Computed values

Task: estimate the HSE result for Zr4NO in No. 109.
Answer: theoretical band gap 0.00 eV

Task: estimate the PET-OMat-S+D3(BJ) (machine-learned potential) result for Sc2CI2 in P-3m1 (-0.5% biaxial strain in the (0001) plane).
Answer: volume 22.4 Å³/atom

Task: estimate the rev-vdW-DF2 result for Hf2ZrS3Se3 in No. 8.
Answer: volume 23.6 Å³/atom

Task: estimate the HSE result for Ir5Ni in Cmmm.
Answer: density of states within about 0.2 eV of the Fermi level 0.922 states/eV per atom

Q: What does HSE06+D3(BJ) give for C10H9NO2 in No. 4 (at 1 GPa)?
A: The theoretical band gap is 3.77 eV.

Task: estimate the r²SCAN result for hexagonal URe2 (+1% uniaxial strain along [0001]).
Answer: volume 17.9 Å³/atom
As measured, unstrained URe2 (P63/mmc) has a volume of 18.24 Å³/atom (diffraction).

Q: What does MS-PBEl give for LaPdMnGe2 in No. 119 (spins up-up-down)?
A: The net magnetic moment is 0.26 μB/atom.

Task: estimate the rev-vdW-DF2 result for CuAgN2C2O2 in No. 2 (P-1 order with 100% unlike pairs).
Answer: hole mass (harmonic mean over directions) 1.597 m_e and energy relative to the C2/m order -9.567 meV/atom

Task: estimate the optB88-vdW result for RbTaH6 in Pmmm (at 2.5 GPa).
Answer: volume 11.1 Å³/atom

Q: What does HSE give for IrPdNi4Ge4Si2 in No. 107 (+2.4% biaxial strain in the (100) plane)?
A: The volume is 14.0 Å³/atom.

Task: estimate the rev-vdW-DF2+U+SOC result for MnNiTe2O8 in No. 164 (on the lattice of MnNiSe2O8).
Answer: largest spin moment on one atom 4.639 μB and largest orbital moment on one atom, in size 0.181 μB

Task: estimate the MACE-MPA-0 (machine-learned potential) result for NaTbSe2 in No. 166 (+3% biaxial strain in the (11-20) plane, other dimensions held).
Answer: energy relative to the unstrained cell 11.65 meV/atom and mean in-plane stress, positive in tension 2.216 GPa

Task: estimate the r²SCAN result for Ga3BN3P in No. 8 (at 9 GPa).
Answer: density of states within about 0.2 eV of the Fermi level 0.017 states/eV per atom

Q: What does PBEsol+DMFT give for InCuFe2S4 in No. 121 (+1.5% biaxial strain in the (001) plane)?
A: The largest lasting moment of a d shell in the paramagnet is 2.899 μB and the largest instantaneous moment of a d shell is 3.041 μB.

Q: What does r²SCAN give for K2Sb2SSe3 in P1 (at 8 GPa)?
A: The mean electron effective mass is 0.32 m_e.

Q: What does HSE03 give for Sc3Rh2Pt in No. 123?
A: The theoretical band gap is 0.00 eV.

Task: estimate the rigid-ion Morse (force field) result for rock-salt CaO in No. 225 (+1.2% uniaxial strain along [110]).
Answer: volume 13.7 Å³/atom
Measurements on unstrained CaO (Fm-3m) find a volume of 13.95 Å³/atom (298 K, diffraction).

Q: What does r²SCAN give for CsCoZrF7 in No. 63?
A: The net magnetic moment is 0.30 μB/atom.

Task: estimate the LDA result for Pt2CoAl3 in P4/mmm.
Answer: density of states within about 0.2 eV of the Fermi level 0.526 states/eV per atom

Q: What does GGA-PBEsol give for Cd5HgSTe5 in No. 25?
A: The formation energy is -0.37 eV/atom.

Q: What does r2SCAN+rVV10 give for Ag4InSn2Sb in No. 139?
A: The density of states within about 0.2 eV of the Fermi level is 0.450 states/eV per atom.

Q: What does optB86b-vdW give for Mn2ZnC in R-3m?
A: The net magnetic moment is 1.04 μB/atom.

Task: estimate the r²SCAN result for PbCdSn2Te4 in P2/m.
Answer: lattice constant a 7.740 Å, lattice constant b 4.493 Å, lattice constant c 7.783 Å, density 6.946 g/cm³, mean distance to the nearest neighbour 3.142 Å and β of the conventional cell 109.5 °

Task: estimate the r²SCAN result for AgNa2AsS4 in No. 31.
Answer: formation energy -0.64 eV/atom